DFT results

EAM (force field) predicts that Ni2Pt5Co2Pd [P2/m] (uniaxially strained by -1% along [100]) has a volume of 13.2 Å³ per atom.
HSE03 gives Hf3Ge2 [P4/mbm] (at a pressure of 5 GPa) a volume of 18.3 Å³ per atom.
DFT-r2SCAN gives Ga2In2Te3S [Cm] (remark: doubtful: the cells may differ in a second way, such as a distortion that only some of them made, so their differences needn't come from the stated change) a volume of 29.4 Å³ per atom.
PET-MAD-S 1.6 (machine-learned potential) predicts that AgTa3 [Pm-3n] has a volume of 17.8 Å³ per atom.
DFT-PBEsol gives In5Au2SnSb [Imm2] a volume of 25.9 Å³ per atom.
DFT-r2SCAN predicts that Mn8VW3 [P3m1] ((0001)-plane biaxial strain: +1.2%) has a volume of 12.2 Å³ per atom.
SevenNet-l3i5 (machine-learned potential) gives Sc3S [R-3c] a volume of 22.7 Å³ per atom.
DFT-r2SCAN gives ordered In0.5Al0.5P [P-4m2] a volume of 23.0 Å³ per atom.
BEEF-vdW gives Ga4As3N [Pm-3m] a volume of 17.9 Å³ per atom.
DFT-PBEsol predicts that MoSi2-type Ti2Pd [I4/mmm] (+1% uniaxial strain along [001]) has a volume of 15.5 Å³ per atom. As measured, unstrained Ti2Pd (I4/mmm) has a volume of 16.00 Å³/atom (diffraction).
HSE12s predicts that L12 Pt3Hf [Pm-3m] has a volume of 16.0 Å³ per atom. In the lab, Pt3Hf (P63/mmc) shows a volume of 15.83 Å³/atom (diffraction).
DFT-HSE06 predicts that TaK3Se4 [I-42m] has a volume of 42.0 Å³ per atom.
DFT (LDA) gives Cs6OSe2 [P-3m1] (at 1.5 GPa) a volume of 32.2 Å³ per atom.
MACE-MPA-0 (machine-learned potential) predicts that tetragonal copper cadmium germanium selenide (uniaxially strained by +2.4% along [110]) has a volume of 24.2 Å³ per atom.
DFT-PBEsol predicts that TiB3 [R-3m] has a volume of 8.4 Å³ per atom.
r²SCANh gives Lu2S2Te [P-3m1] a volume of 25.3 Å³ per atom.
rev-vdW-DF2 predicts that ordered Sb0.75As0.25Bi3 [R3m] has a volume of 34.8 Å³ per atom.
HSE06+D3 gives C6H6Se4 [P21] (at a pressure of 2 GPa) a volume of 12.6 Å³ per atom.
HSE06+D3(BJ) gives C6H4ClNO2 [P1] (at a pressure of 6 GPa) a volume of 8.7 Å³ per atom. Experimentally, C6H4ClNO2 (P1) at ambient pressure has a volume of 11.08 Å³/atom (90 K, diffraction).
DFT-PBEsol predicts that LiAu7 [I4/mmm] has a volume of 16.5 Å³ per atom.
DFT-r2SCAN gives CoAg4 [Ibam] (uniaxially strained by +1.5% along [100]) a volume of 16.6 Å³ per atom.
DFT-r2SCAN predicts that AlCd2AgS4 [I-42m] has a volume of 23.3 Å³ per atom.
DFT-HSE06 gives TaRu2Al2Ge [I4/mmm] a volume of 14.2 Å³ per atom.
EAM (force field) gives AlCo4Ti5 [P4/mmm] (remark: doubtful: it relaxed to a cell whose proportions differ from the given one's by over 8%) a volume of 14.8 Å³ per atom.